Calculations on orthorhombic praseodymium gallate with HSE06 hybrid DFT (remark: 4f levels left out) yield a theoretical smallest direct band-gap energy Eg,dir of 5.60 eV and a theoretical SOC-corrected band gap of 5.52 eV.
With HSE06 hybrid DFT, we obtain for Ca₃In₂O₆ in Pmc2₁ a theoretical smallest direct band-gap energy Eg,dir of 3.84 eV, a theoretical SOC-corrected band gap of 3.84 eV, a density of 5.07 g cm⁻³ and a formation energy ΔEcp relative to the most competing phases of 32 meV atom⁻¹.
With HSEsol, we obtain for RaTi2O5 in Pnma a theoretical smallest direct band-gap energy Eg,dir of 4.81 eV, a density of 6.08 g cm⁻³ and a formation energy ΔEcp relative to the most competing phases of -6 meV atom⁻¹.
With HSE06 hybrid DFT, we obtain for Cu₂ZnGeTe₂Se₂ in C2 a theoretical smallest direct band-gap energy Eg,dir of 0.75 eV, a theoretical SOC-corrected band gap of 0.61 eV, a density of 5.70 g cm⁻³ and a formation energy ΔEcp relative to the most competing phases of 24 meV atom⁻¹.
With r2SCAN meta-GGA, we obtain for Mg₂SbN₃ in C2/m (NM calculation) a theoretical smallest direct band-gap energy Eg,dir of 2.83 eV.
Calculations on defect chalcopyrite cobalt thiogallate with HSE06 hybrid DFT yield a theoretical smallest direct band-gap energy Eg,dir of 3.21 eV.
With HSE06 hybrid DFT, we obtain for orthorhombic ZnSiN2 in Pna21 a theoretical smallest direct band-gap energy Eg,dir of 5.16 eV, a density of 4.90 g cm⁻³ and a formation energy ΔEcp relative to the most competing phases of -184 meV atom⁻¹.
With HSE06 hybrid DFT, we obtain for Ba₂MgAsP in C2/m a theoretical smallest direct band-gap energy Eg,dir of 1.30 eV.
Calculations on InGaSiTeSe in P3m1 with HSE06 hybrid DFT yield a theoretical smallest direct band-gap energy Eg,dir of 1.30 eV and a theoretical SOC-corrected band gap of 1.20 eV.
With HSE06 hybrid DFT, we obtain for Lu2O2(O2) in C2/m a theoretical smallest direct band-gap energy Eg,dir of 6.09 eV, a density of 9.39 g cm⁻³ and a formation energy ΔEcp relative to the most competing phases of 48 meV atom⁻¹.
As measured, MgSe (F-43m) has a band gap of 4.0 eV (zincblende). With HSE06 hybrid DFT, we obtain for zinc blende magnesium selenide in F4̄3m a theoretical smallest direct band-gap energy Eg,dir of 3.62 eV.
Calculations on SnSi₂O₆ in C2/c with HSE06 hybrid DFT yield a theoretical smallest direct band-gap energy Eg,dir of 5.31 eV.
With HSE06 hybrid DFT, we obtain for Cs2NbF6 in P-3m1 a theoretical smallest direct band-gap energy Eg,dir of 2.42 eV and a theoretical SOC-corrected band gap of 2.36 eV.
Calculations on double perovskite Ca₂CrWO₆ with HSE06 hybrid DFT yield a theoretical smallest direct band-gap energy Eg,dir of 1.03 eV, a density of 6.06 g cm⁻³ and a formation energy ΔEcp relative to the most competing phases of 59 meV atom⁻¹.
Measurements on ZrSe2 (P-3m1) find a smallest direct gap of 1.61 eV and a band gap of 1.1 eV (1T). Calculations on 1T-ZrSe2 in P-3m1 with HSE06 hybrid DFT yield a theoretical smallest direct band-gap energy Eg,dir of 1.80 eV and a theoretical SOC-corrected band gap of 0.81 eV.
Calculations on KC₃O₄N₃ in C2/m with HSE06 hybrid DFT yield a theoretical smallest direct band-gap energy Eg,dir of 1.82 eV.